Compound	Space group	Case	Method	Remark	Result	observed
CsNaTa2O6	Amm2	-	vdW-DF-C09	-	mean electron effective mass 0.46 electron masses	-
Pb4Zn3Te7	R3m	-	WC	doubtful: it includes the strain energy of another functional's geometry	formation energy -0.2 eV per atom	-
1T''-VTe2	C2/m	-	r2SCAN+D3(BJ)	-	density of states within about 0.2 eV of the Fermi level 0.508 states/eV per atom	-
HfTaFe4	P-3m1	-	LDA	-	density of states within about 0.4 eV of the Fermi level 1.334 states/eV per atom; spin polarisation near the Fermi level -9.34 %; largest spin moment on one atom 1.417 μB	-
LiScPb2O6	R3	-	N12-SX	doubtful	hole mass (harmonic mean over directions) 2.635 m_e	-
HfS3	P2_1/m	+3% uniaxial strain along [100]	r2SCAN+D3(BJ)	-	theoretical band gap 1.4 eV	unstrained HfS3 (monoclinic P2_1/m, P21/m): band gap = 2.45 eV (single crystal, UV-VIS absorption)
WIr2Co	Amm2	-	PBEsol+DMFT	-	largest lasting moment of a d shell in the paramagnet 0.366 μB; largest instantaneous moment of a d shell 1.512 μB; mass enhancement of the quasiparticles 1.369	-
WRu4	I4/m	-	HSE06	doubtful: it includes the strain energy of another functional's geometry	formation energy 0.1 eV per atom	-
elpasolite Cs2KCrF6	-	-	MACE-MPA-0 (machine-learned potential)	-	longitudinal speed of sound in a polycrystal 3.297 km/s; transverse speed of sound in a polycrystal 1.796 km/s; elastic Debye temperature 220.1 K	-
Cd4Sn4Se7Te	Pmm2	-	PBEsol	-	density 5.488 g/cm³; mean distance to the nearest neighbour 2.729 Å; lattice constant a 4.408 Å; lattice constant b 9.921 Å; lattice constant c 11.11 Å; mean distance from the Sn site to its 4 nearest neighbours 2.881 Å	-
SrCaMgPAs	Cmc2_1	+2.4% biaxial strain in the (100) plane	PBEsol	-	mean electron effective mass 0.34 electron masses	-
MgPb3Se2Te2	Cmm2	-	HSE06	-	theoretical band gap 1.1 eV	-
CsGeO6Cl	P312	+1.6% uniaxial strain along [11-20], other dimensions held	PBEsol	-	energy relative to the unstrained cell 1.742 meV/atom; uniaxial stress, positive in tension 2.801 GPa	-
CaBr2	R-3m	-	r2SCAN+rVV10	-	theoretical band gap 4.9 eV	-
BaCrF6	R-3m	spins alternating (10-11) planes	PBEsol	-	volume 14 Å³ per atom	BaCrF6 (R-3m): volume = 13.83 Å³/atom (diffraction)
Mn2AlB2 MAB phase	-	+2.4% biaxial strain in the (001) plane	HSE06	doubtful: the run may have ended in a false, metastable or unconverged electronic or spin state	net magnetic moment 0.2 μB per atom	-
Hg4SSe3	Pmm2	-	PET-OMat-S+D3(BJ) (machine-learned potential)	-	formation energy -0.2 eV per atom	-
Mg2ZnO3	I4/mmm	+0.5% biaxial strain in the (100) plane	rigid-ion Morse (force field)	-	volume 9 Å³ per atom	-
C2H10N2O5	P2_12_12	at 4 GPa	HSE06+D3(BJ)	-	mean electron effective mass 1.53 electron masses	-
Pb3SSe2	P-3m1	-0.75% biaxial strain in the (0001) plane	PBEsol0	-	theoretical band gap 1.1 eV	-
NbMoRuCo	F-43m	-	MN15-L	-	theoretical band gap 0.0 eV	-
Ba3La6CoRu2	P-31m	-	MACE-MPA-0 (machine-learned potential)	-	elastic constant C44 8.30 GPa; Poisson's ratio (Hill average) 0.317; longitudinal speed of sound in a polycrystal 2.546 km/s; transverse speed of sound in a polycrystal 1.317 km/s; elastic Debye temperature 130.0 K	-
MnSi2	P4/mmm	-	PET-OMat-S (machine-learned potential)	-	lowest optical phonon at the zone centre (negative if imaginary) 165.0 cm⁻¹	-
Fe4IrGa5	P4/mmm	-	r2SCAN	-	net magnetic moment 0.8 μB per atom	-